Computed values

compound & space group & system & measured & method & calculated band gap [eV] \\
\hline
trigonal F$_6$InSbV & P3 & spins 120° spiral & - & DFT-PBEsol & 0.70 \\
hexagonal OSc$_2$Sn & P6$_3$/mmc & - & - & DFT-HSE06 & 0.00 \\
tetragonal CaCd$_4$Sr$_5$ & P4/mmm & +1% biaxial strain in the (001) plane & - & DFT-PBEsol & 0.00 \\
orthorhombic Al$_2$InP$_2$Sb & Imm2 & - & - & PBE0 & 1.83 \\
tetragonal Fe$_2$Ga$_2$Ir$_2$TiZr & P-4m2 & P-4m2 order with 100% unlike pairs & - & MS-B86bl & 0.34 \\
Li2HPS4 & P1 & -3% uniaxial strain along [100] & - & DFT-HSE06 & 3.68 \\
hexagonal MnTe & P6$_3$/mmc & +1% biaxial strain in the (0001) plane & unstrained MnTe (P63/mmc): band gap = 1.27 eV & DFT-PBEsol & 0.00 \\
hexagonal Pt$_2$SnU & P6$_3$/mmc & - & band gap = 0 eV (ZrPt2Al type, a metal, no gap) & DFT-r2SCAN & 0.00 \\